First-principles data

Calculations on trigonal Te (ε_biax = +1% in the (0001) plane) with GGA-PBEsol (remark: doubtful: the gap is so narrow that the bands may be crossed or inverted) yield a calculated lowest direct band-gap energy E_dir of 0.032 eV. As measured, unstrained Te (P3121) has a band gap of 0.33 eV (298 K).

Calculations on YbMg2Bi2 (space group P-3m1) (ε_biax = +2.4% in the (0001) plane) with HSE06 (remark: 4f levels left out) yield a calculated lowest direct band-gap energy E_dir of 0.589 eV. Experiment gives unstrained YbMg2Bi2 (P-3m1) a band gap of 0.3 eV (powder, thermal gap from Arrhenius fit of intrinsic resistivity).